DFT results

Task: estimate the r²SCAN+rVV10 result for K3Rh9In3Sn8 (R-3m).
Answer: bulk modulus B 47 GPa

Q: What does DFT (r2SCAN) give for HoCuZn2O4 (P-3m1)?
A: The bulk modulus B is 136 GPa.

In the lab, MnWO4 (P2/c) shows a bulk modulus of 131 GPa (single crystal, high-pressure single-crystal diffraction of Macavei and Schulz).
Q: What does r²SCAN+U give for MnWO₄ (Cmcm, no. 63)?
A: The bulk modulus B is 57 GPa.

Task: estimate the DFT (r2SCAN) result for ZnGa₂SnN₄ (Pc, no. 7).
Answer: bulk modulus B 174 GPa

Q: What does r²SCAN+U+rVV10 give for Li₂Ni₅O₆ (P3̄m1, no. 164)?
A: The bulk modulus B is 146 GPa.

Q: What does DFT (r2SCAN) give for Mg3TeO6 (R-3)?
A: The bulk modulus B is 137 GPa.

Q: What does r²SCAN+D4 give for Hf5TiTe4 (Cmmm)?
A: The bulk modulus B is 47 GPa.

Q: What does r²SCAN+rVV10 give for W₂Re₃O₂N₈H₅ (P1, no. 1)?
A: The bulk modulus B is 159 GPa.

Task: estimate the DFT (r2SCAN) result for GaZrCl (P4/nmm, no. 129).
Answer: bulk modulus B 41 GPa

Task: estimate the DFT (r2SCAN) result for NbGeSb (P4/nmm, no. 129).
Answer: bulk modulus B 132 GPa

Task: estimate the r²SCAN+U result for NaMn5Al4Si5O20(AsO4) (I-4c2).
Answer: bulk modulus B 168 GPa

Q: What does r²SCAN+rVV10 give for Na₂Th₂Ir₅Si₅ (Amm2, no. 38)?
A: The bulk modulus B is 107 GPa.